NbPd (space group No. 51) was studied in DFT (PBEsol) (remark: without LO-TO splitting), where its highest-frequency Γ mode without LO–TO splitting equals 219 cm^-1.

Within MS2, Mg4RbSb3 (space group No. 123) (at 8 GPa) is found to have a V/N of 25.2 Å^3/atom.

Within HSE06 hybrid DFT, EuAg2Zn2 (space group I4/mmm) (on the lattice of CaAg2Zn2) is found to have a density of states within about 0.2 eV of the Fermi energy of 0.405 states/eV per atom, a spin polarisation near the Fermi level of 12.91 % and a highest spin moment of any atom of 7.055 Bohr magnetons.

Within DFT (PBEsol), AlGa3Se6 (space group No. 1) (remark: doubtful) is found to have a static k value of 11.5.

Within HSE06 hybrid DFT, Cu7V (space group No. 225) (remark: without LO-TO splitting) is found to have a highest-frequency Γ mode without LO–TO splitting of 271 cm^-1.

AsCd4P7 (space group No. 3) was studied in PET-OMAD-S (machine-learned potential), where its vt (polycrystal) equals 2.390 km/s and its Debye temperature ΘD from the average sound velocity equals 282.2 K.

Within PET-OMat-S (machine-learned potential), CSiSnTa (space group No. 160) (remark: without LO-TO splitting) is found to have a highest-frequency Γ mode without LO–TO splitting of 848 cm^-1.

Within DFT (PBEsol), Hg3Mg2Te5 (space group No. 119) is found to have a Hill shear modulus of 12.81 GPa, a Young's modulus E in the Hill approximation of 34.65 GPa, a second-order elastic constant C11 of 61.94 GPa, a second-order elastic constant C12 of 23.36 GPa and a second-order elastic constant C13 of 33.75 GPa.

CdMg3STe4Zn (space group No. 8) was studied in r2SCAN meta-GGA, where its reciprocal of the direction-averaged inverse hole effective mass equals 0.518 m_e, its ω_max(Γ) of the simulation cell equals 342.2 cm^-1 and its mixing energy relative to CdZn4STe4 and CdMg4STe4 in the Imm2 structure equals 0.267 meV per atom.

AlGa2NSb2 (space group No. 119) was studied in r2SCAN meta-GGA, where its formation energy equals 0.47 eV atom⁻¹.

Within PET-OMat-S (machine-learned potential), Al6CuLa2Si (space group No. 99) is found to have a V/N of 20.0 Å^3/atom.

NiAsS (space group Pmn21) was studied in r2SCAN+rVV10, where its V/N equals 15.5 Å^3/atom. Experiment gives NiAsS (P213) a volume of 15.28 Å³/atom (diffraction).

Within HSE06 hybrid DFT, AlIn2LuS6 (space group No. 146) is found to have a formation energy of -1.12 eV atom⁻¹.

Within SCAN0, Al2N6Sc3Y (space group No. 164) is found to have a theoretical minimum direct energy gap of 3.150 eV.

Hg2SeTe (space group P3m1) (+0.75% uniaxial strain along [1-100]) was studied in r2SCAN meta-GGA, where its minimum optical phonon frequency ω_min at the Γ point (imaginary modes negative) equals 15.75 cm^-1.

CsH4KN2 (space group No. 6) was studied in r2SCAN meta-GGA (remark: without LO-TO splitting), where its highest-frequency Γ mode without LO–TO splitting equals 3450 cm^-1.

Within SOGGA11, ZrS3 (space group P21/m) (-3.6% biaxial strain in the (001) plane) is found to have a theoretical minimum direct energy gap of 0.729 eV. Measurements on unstrained ZrS3 (ZrSe3 type, P21/m) find a smallest direct gap of 2.57 eV (single crystal, E perpendicular to b, optical absorption).

Within BLYP, AlCdNiZr (space group No. 187) (lattice fixed to that of ZrNiAuAl) is found to have a density of states within about 0.2 eV of the Fermi energy of 0.471 states/eV per atom.

CoInRuSc (space group No. 216) was studied in HSE06 hybrid DFT, where its density of states within about 0.2 eV of the Fermi energy equals 0.509 states/eV per atom, its average vF equals 5.118 10⁵ m/s, its Hill shear modulus equals 77.65 GPa, its Young's modulus E in the Hill approximation equals 200.0 GPa, its second-order elastic constant C11 equals 251.1 GPa and its second-order elastic constant C12 equals 110.2 GPa.

Within DFT (PBEsol), Ba2SrCaO4 (space group P2/m) (+1.8% shear strain between [100] and [010]) is found to have a minimum optical phonon frequency ω_min at the Γ point (imaginary modes negative) of 54.52 cm^-1, an ε∞ (isotropic average) of 4.179 and a n_avg (long-wavelength limit, mean over directions) of 2.044.

Cl6Mo (space group No. 162) (at 1 GPa) was studied in DFT-LDA, where its V/N equals 21.0 Å^3/atom.

MgO (space group P42/mnm) (-1.5% uniaxial strain along [110]) was studied in DD-r2SCANH, where its theoretical energy band gap equals 7.01 eV. When unstrained MgO (Fm-3m) is measured, the band gap is 7.77 eV.

C2PSeTi4 (space group No. 187) was studied in r2SCAN meta-GGA, where its phonon-induced electrical resistivity parallel to the basal plane at room temperature equals 23.62 μΩ-cm, its phonon contribution to the c-axis resistivity at room temperature equals 51.94 μΩ-cm, its EPC constant λ equals 0.307 and its average distance an electron travels between collisions at room temperature equals 6.452 nm.

yttrium oxyorthogermanate (Y2GeO5) (space group No. 36) (lattice fixed to that of Bi2GeO5) was studied in HSE06 hybrid DFT, where its theoretical energy band gap equals 4.35 eV.